Simulation summary

Crystal  Symmetry  Case  Theory  Remark  Result  measured
Cd₂Zn₃S₃Te₂  R3m  -  PBE  doubtful  elastic constant C44 16.88 GPa; Poisson's ratio (Hill average) 0.351; longitudinal speed of sound in a polycrystal 3.782 km/s; transverse speed of sound in a polycrystal 1.810 km/s; elastic Debye temperature 204.2 K  -
HfZr₃Se₇S  C2  -  PBEsol  -  calculated band gap 0.20 eV  -
MgCdTe2  I-42d  (110) surface, 11.4 Å film  PBEsol  -  ionization energy 5.56 eV  -
KPt₂S₃  R3̄m  -  r2SCAN  -  calculated widest gap near the Fermi level 1.399 eV; calculated gap between filled and empty levels 1.399 eV  -
rock-salt NaCl  Fm-3m  (001) surface, 14.0 Å film  r2SCAN  -  mean distance to the nearest neighbour 2.772 Å; distance between the film's outermost nuclei 11.26 Å  -
GaAl₂As₃  I4̄m2  (100) surface, 6.0 Å film  HSE06  -  calculated band gap 0.85 eV  -
BaSrZrTiO₆  F4̄3m  -  PBE+U  -  volume 13.7 Å³ per atom  -
ordered Sn₀.₅Ge₀.₅  F4̄3m  (110) surface, 10.8 Å film, hydrogen-capped  PBE+D3  doubtful: it includes the strain energy of another functional's geometry  surface energy relative to the bulk and H2 molecules 0.504 J/m²  -
MoSTe  Cm  neutral H at an interstitial site (Hᵢ), 27-atom cell, from the pure elements  r2SCAN+rVV10  -  formation energy 1.27 eV  -
TiNbW₂Al₁₂  I4/mmm  neutral Ti antisite on the W site (TiW), 32-atom cell  r2SCAN  -  density of states within about 0.4 eV of the Fermi level 0.232 states/eV per atom  -
SnSi3  Fmm2  -  r2SCAN  -  lattice constant a 4.027 Å; lattice constant b 9.646 Å; lattice constant c 10.18 Å; density 3.408 g/cm³; mean distance to the nearest neighbour 2.420 Å; shortest distance between two atoms other than H 2.375 Å  -
mercury telluride  -  thin (110)-oriented layer, about 7 Å thick, with Se for the outermost Te  HSE06@PBE  -  ionization energy 5.79 eV  -
Ba₂F₂ICl  P4mm  -  WC  -  calculated band gap 4.35 eV  -
InBAs₂  P3m1  (112̄0) surface, 5.6 Å film  PBEsol  -  density of states within about 0.2 eV of the Fermi level 0.346 states/eV per atom  -
Ge2Sc2SeTe4  Cm  -  PET-OMat-S (machine-learned potential)  -  formation energy -0.74 eV per atom  -
In2S3  R-3c  (0001) surface, 5.9 Å film  PBEsol  -  mean distance to the nearest neighbour 2.447 Å; distance between the film's outermost nuclei 3.187 Å; shortest distance between two atoms 2.402 Å  -
ordered In₀.₅Ga₀.₅Sb  P3m1  (112̄0) surface, 4.5 Å film  PBE  -  electron affinity 3.71 eV  -
PdAu  R3̄m  -  PBEsol  -  volume 15.7 Å³ per atom  -
ordered Ge₀.₇₅Si₀.₂₅  P6₃mc  (101̄0) surface, 13.9 Å film, hydrogen-capped  r2SCAN  -  electron affinity 3.66 eV  -
ZnSnPAs  Cc  -  PBE  -  volume 24.6 Å³ per atom  -
LaYGeI₂  P2/m  -  PBE+D3(BJ)  -  formation energy -1.45 eV per atom  -
silicon ditelluride  I4̄2d  (110) surface, 20.0 Å film  PBE0@PBE  -  ionization energy 6.17 eV  -
Sn₃Se₅S  R3  isolated sheet, 2 layers  HSE06@PBE  -  calculated band gap 1.42 eV  bulk Sn3Se5S (alloy, P-3m1): optical gap 1.41 eV (300 K, piezoreflectance)
η-TiNi3  P63/mmc  (0001) surface, 18.5 Å film  PBEsol  -  mean distance to the nearest neighbour 2.457 Å; distance between the film's outermost nuclei 16.35 Å; shortest distance between two atoms 2.407 Å  -
TiSnSe₄  Imma  (110) surface, 10.4 Å film  PBEsol  -  surface energy 0.28 J/m²  -
ordered CdS₀.₅Se₀.₅  P3m1  -  PET-OMat-S+D3(BJ) (machine-learned potential)  -  volume 26.9 Å³ per atom  -
aluminum tantalate  I4₁md  (110) surface, 4.6 Å film  LDA  -  electron affinity 4.45 eV  -
GeSc₂Te₄  I4̄m2  (100) surface, 8.9 Å film  HSE03  -  ionization energy 4.96 eV  -
ordered Hf₀.₅Zr₀.₅Se₂  C2/m  isolated sheet, 1 layer  PBE+D3(BJ)  -  cleavage energy 0.44 J/m²  -
molybdenum diphosphide  P6₃/mmc  substitutional Ta impurity at the Mo site (TaMo), 1 in 8  PBEsol  doubtful: it includes the strain energy of another functional's geometry  substitution energy 0.05 eV  -
Zn5Se4Te  R3m  -  LDA  -  elastic Debye temperature 268.6 K  -
ordered Ge₂.₅Si₀.₅N₄  R3̄m  -  r2SCAN  -  lattice constant a 5.761 Å; lattice constant c 14.09 Å  -